{"compound": "V-Rh compound VRh", "space_group": "No. 63", "measured": "VRh (P4/mmm): volume = 13.58 Å³/atom (diffraction)", "method": "r2SCAN+SOC", "volume per atom [Å3/atom]": 13.4}
{"compound": "Zn2Mg2STe2Se", "space_group": "No. 6", "method": "r2SCAN meta-GGA", "remark": "without LO-TO splitting", "highest phonon wavenumber at q = 0 (without LO–TO splitting) [cm⁻¹]": 321}
{"compound": "GaInCdSe2Te2", "space_group": "No. 5", "system": "+1.2% [001] uniaxial strain", "method": "AM05", "computed band gap [eV]": 0.95}
{"compound": "RhNaRb2I4Br2", "space_group": "No. 12", "method": "r2SCAN+D3(BJ)", "volume per atom [Å3/atom]": 36.2}
{"compound": "YLuV2O8", "space_group": "I-4", "method": "SevenNet-0 (machine-learned potential)", "bulk modulus B_0 [GPa]": 143}
{"compound": "W-Mo compound WMo3", "space_group": "No. 71", "method": "HSE06 hybrid DFT", "remark": "without LO-TO splitting", "highest phonon wavenumber at q = 0 (without LO–TO splitting) [cm⁻¹]": 280}
{"compound": "La-Ga-Al compound LaGaAl", "space_group": "No. 187", "method": "DFT-LDA", "bulk modulus B_0 [GPa]": 73}
{"compound": "FrFeF6", "space_group": "R-3m", "method": "PBEsol+SOC", "total magnetic moment per atom [μ_B/atom]": 0.37}
{"compound": "lithium tin phosphide LiSnP", "space_group": "No. 156", "method": "rev-vdW-DF2", "bulk modulus B_0 [GPa]": 29}
{"compound": "lutetium hafnium oxide Lu2HfO5", "space_group": "No. 15", "method": "HSE06 hybrid DFT", "calculated density [g/cc]": 9.252, "mean nearest-neighbour distance [Å]": 2.096, "lattice constant a [Å]": 11.46, "cell length b [Å]": 5.453, "c lattice constant [Å]": 7.574, "conventional-cell β [degrees]": 112.7}
{"compound": "ZrTaC", "space_group": "C2/m", "method": "DFT (PBEsol)", "volume per atom [Å3/atom]": 15.1}
{"compound": "Ba2SrLa3Ca6", "space_group": "I4mm", "system": "+3% biaxial strain in the (110) plane", "method": "r2SCAN+SOC", "computed band gap [eV]": 0.00}